Simulation summary

Crystal & Space group & Case & Theory & Remark & Result & experiment \\
\hline
RuPt4Cu2Al & P4/mmm & neutral Cu vacancy (next to 8 Pt and 4 Ru), 32-atom cell & r²SCAN & - & DOS near E_F (about ±0.4 eV) 0.870 states/eV per atom & - \\
Zr2MnRh & - & (110) film, about 11 Å thick & GGA-PBEsol & - & length of lattice vector a 4.514 angstrom; length of lattice vector b 6.397 angstrom; mean NN distance 2.702 angstrom; thickness t measured between outermost atomic centres 9.168 angstrom & - \\
Mo2Ga2C & P63/mmc & Ge substituting for Ga, 1 in 16 & r2SCAN+SOC & - & DOS near E_F (about ±0.4 eV) 0.391 states/eV per atom & - \\
HfTi3Ni2Si4 & Amm2 & - & r²SCAN & - & average volume per atom 14.2 Å3/atom & - \\
Mg2Zn3S4Se & I-4m2 & (100) surface, 5.8 Å film & r²SCAN & - & E_vac − E_CBM 3.22 eV & - \\
Zn₄Cd₄S₅Te₃ & P3m1 & neutral vacancy on the zinc sublattice (next to 4 Te), 48-atom cell & HISS & doubtful: the run may have ended in a false, metastable or unconverged electronic or spin state & computed largest energy gap near the Fermi level 0.717 eV; computed HOMO-LUMO energy gap ΔE_HL 0.000 eV; net spin magnetic moment per cell 0.000 μ_B; highest spin magnetic moment among all atomic sites 0.025 μ_B & - \\
AgAuCa₂ & Fm-3m & lead on the gold site, 1 in 8 & HSE & - & DOS near E_F (about ±0.4 eV) 0.500 states/eV per atom & - \\
AuNa₃K₂O₄ & C2/m & neutral vacancy on the sodium sublattice (site 1 of 2), 30-atom cell, from the pure elements & HSE & doubtful: it includes the strain energy of another functional's geometry & ΔE_f 3.67 eV & - \\
Ga₂CrSb₂ & Ibam & - & GGA-PBEsol & - & DOS near E_F (about ±0.2 eV) 0.196 states/eV per atom; spin polarization around the Fermi energy -1.47 %; highest spin magnetic moment among all atomic sites 1.938 μ_B & Ga2CrSb2 (orthorhombic Iba2): ordered moment = 1.5 μB (ceramic, for Cr, SQUID magnetometry) \\
Rh₅NbZr₆ & C2/m & scandium on the zirconium site (next to 2 Nb and 6 Rh), 1 in 12 & SevenNet-l3i5 (machine-learned potential) & - & substitution energy E_sub -0.33 eV & - \\
Hf2CoN2 & I4/mmm & - & PET-OMat-S (machine-learned potential) & - & bulk modulus B_0 238 GPa & - \\
MoV₂HfO₁₀ & Pmn2₁ & indium on the hafnium site, 1 in 4 & r²SCAN & - & net spin magnetic moment per cell 1 μ_B; highest spin magnetic moment among all atomic sites 0.373 μ_B & - \\
Nb4Sn3 & I4/mmm & (101) surface, 7.0 Å film & GGA-PBEsol & - & DOS near E_F (about ±0.2 eV) 0.725 states/eV per atom & - \\
Cs₄HClBr₂ & P2/m & neutral vacancy on the bromine sublattice (site 2 of 2), 32-atom cell, from the pure elements & GGA-PBEsol & - & ΔE_f 4.08 eV & - \\
(100)-oriented ZnTl₂F₄ surface & I4/mmm & 6.2 Å film & EV93 & - & ionization potential (IP) 5.22 eV & - \\
(010)-oriented Sn₅PbSe₆ surface & C2/m & 12.7 Å film & MACE-MPA-0 (machine-learned potential) & - & surface energy γ 0.19 J m-2 & - \\